Simulation summary

Ba₄PbBi₂SnO₁₂ in R3̄; r2SCAN; cell volume per atom: 15.8 A^3/atom
Ba2Sr4PbFe4O10Br6 in P-4m2; r²SCAN+U; cell volume per atom: 20.1 A^3/atom
Li₂CaBi₂ in P3̄m1; r2SCAN; cell volume per atom: 27.6 A^3/atom
LaIn₅I₈ in I4̄; r²SCAN+rVV10; cell volume per atom: 38.2 A^3/atom
Mg₄RhAu₆Ga₆ in Im3̄m; r2SCAN; cell volume per atom: 17.1 A^3/atom
Os₂TiAl in Fm3̄m; PBEsol; cell volume per atom: 13.9 A^3/atom
Li₂TiO₃ in Immm; r²SCAN+U; cell volume per atom: 8.6 A^3/atom [lab value: Li2TiO3 (C2/c): volume 8.86 Å³/atom (diffraction)]
Ag2AuSn5P6 in I-42m; r2SCAN; cell volume per atom: 23.1 A^3/atom
Ni₂AlTe in P4/nmm; r²SCAN+rVV10; cell volume per atom: 16.9 A^3/atom
zinc-blende InP in F4̄3m; HSE06+D3; cell volume per atom: 24.8 A^3/atom [lab value: volume 25.03 Å³/atom (diffraction)]
MgGa₂GeSb₄ in I4̄2m; r²SCAN+rVV10; cell volume per atom: 29.7 A^3/atom
Ge₃SeS₂ in P2₁/m; r²SCAN+rVV10; cell volume per atom: 24.8 A^3/atom
Ni₃Ga₂Ge in P6̄m2; r2SCAN; cell volume per atom: 13.8 A^3/atom
W₃B₂ in Cmmm; PBEsol; cell volume per atom: 11.4 A^3/atom
Zr₅ReOs₄ in P4/mmm, without spin polarization; r2SCAN; cell volume per atom: 17.6 A^3/atom
CuSn2SbTe4 in R3m; r2SCAN; cell volume per atom: 30.3 A^3/atom
Ga₂BP₃N₈ in R3; r2SCAN; cell volume per atom: 10.0 A^3/atom
Ag₂Be₉S₁₀ in P4̄m2; r2SCAN; cell volume per atom: 14.9 A^3/atom
beta-NaFeO2-type MgSnN₂; r²SCAN+rVV10; cell volume per atom: 13.8 A^3/atom
KFe₂Te₂ in Cmmm; r2SCAN; cell volume per atom: 26.4 A^3/atom
MgTi₂ZnAl₄ in Pmmm; r2SCAN; cell volume per atom: 15.9 A^3/atom
Hf₆Ga₂O in Fm3̄m; r2SCAN; cell volume per atom: 18.2 A^3/atom
Li₆CaSn₂Bi in Immm; r2SCAN; cell volume per atom: 23.5 A^3/atom
KNa₃Li₂AlAs₃ in P1̄; r2SCAN; cell volume per atom: 22.9 A^3/atom
ScIn₃Ga₆O₁₂N₂ in P3m1; r2SCAN; cell volume per atom: 11.4 A^3/atom
HgZnBe₂Te₄ in I4̄; r²SCAN+rVV10; cell volume per atom: 26.5 A^3/atom
K₈Pd₆SiSe₁₂F₆ in R3̄m; HSE06; cell volume per atom: 23.9 A^3/atom
MgNb₆In₂ in I4/mmm; r2SCAN; cell volume per atom: 19.1 A^3/atom
Cs₃MnBr₅ in I4/mcm; r²SCAN+U+rVV10; cell volume per atom: 38.4 A^3/atom [lab value: volume 39.83 Å³/atom (diffraction)]
TaNb2B3O12 in I41/amd; r2SCAN; cell volume per atom: 8.9 A^3/atom
V₂O₅ in P2₁/m, without spin polarization; r²SCAN+U+rVV10; cell volume per atom: 12.9 A^3/atom [lab value: V2O5 (Pmmn): volume 12.91 Å³/atom (diffraction)]
BaAl₂Ge₂ in I4/mmm; r2SCAN; cell volume per atom: 23.8 A^3/atom [lab value: volume 23.56 Å³/atom (diffraction)]